* orthorhombic SnO in #31, two-dimensional (2D) nanosheet, number of layers: 2: DFT-LDA calculated bandgap 2.03 eV; vs measured: SnO (P4/nmm): optical gap = 4.2 eV (nanostructure, 1 layer, electron energy-loss onset)
* orthorhombic ZrGeTe$_4$ (110) surface in #36, 11.6 Å thick: PBE0@PBE calculated direct band gap 1.733 eV
* orthorhombic HfGeO$_4$ in #46: MACE-MPA-0+D3(BJ) (machine-learned potential) highest Γ-point phonon frequency of the simulation cell 932.4 cm^-1
* HfZrTi2O8 in Pm: RPBE volume 11.5 Å³/atom
* orthorhombic Ti$_3$TaSi$_4$ in #47, Zr substituting for Ti (site 2 of 3), 8.33% Zr doping: GGA-PBEsol density of states N(E) averaged over approximately E$_F$ ± 0.4 eV 0.586 states/eV per atom
* monoclinic Sn$_2$GeSe$_6$ in #12, two-dimensional (2D) nanosheet, number of layers: 2: r2SCAN+rVV10 calculated bandgap 0.49 eV
* MgTe, film, in (10$\bar{1}$0) orientation,, t ≈ 7 Å, outermost Te atoms replaced with S: PBEsol+D4 electron affinity χ 3.97 eV
* monoclinic Ni$_3$CoHf$_2$Si$_4$ (010) surface in #8, 3.7 Å thick: GGA-PBEsol (remark: doubtful: the cells may differ in a second way, such as a distortion that only some of them made, so their differences needn't come from the stated change) nearest-neighbor distance averaged over all atoms 2.283 Å, slab thickness d between the centres of the outermost atoms 3.006 Å, shortest interatomic distance 2.186 Å